formula	symmetry	lab value	theory	volume [Å³ per atom]
YbB₆	Pm3̄m, #221	-	BLYP	10.2
ErCl₃	C2/m, #12	-	r²SCAN0	31.2
Ga₂Y	P6/mmm, #191	volume = 21.10 Å³/atom (diffraction)	PET-OMat (a learned potential that was trained on PBE), at its own relaxed structure and not DFT's	21.1
type-II clathrate Na₃Si₁₇	-	-	DFT-PBE	20.2